Q: What does DD-r2SCANH with spin-orbit coupling give for tetragonal double perovskite Sr<sub>2</sub>GaSbO<sub>6</sub>?
A: The calculated energy band gap is 4.45 eV.
Measurements on Sr2GaSbO6 (I4/m) find a band gap of 3.83 eV (B-site ordered tetragonal double perovskite, powder, 300 K, diffuse reflectance).

Q: What does G0W0 with spin-orbit coupling give for monoclinic RuPSe (P2<sub>1</sub>/c, no. 14)?
A: The calculated energy band gap is 0.64 eV.

Task: estimate the r²SCAN result for monoclinic LiPH<sub>2</sub>Se<sub>2</sub> (C2/m, no. 12).
Answer: calculated energy band gap 2.02 eV

Task: estimate the G0W0 with spin-orbit coupling result for tetragonal AgAlSnTe<sub>4</sub> (I-4, no. 82).
Answer: calculated energy band gap 1.30 eV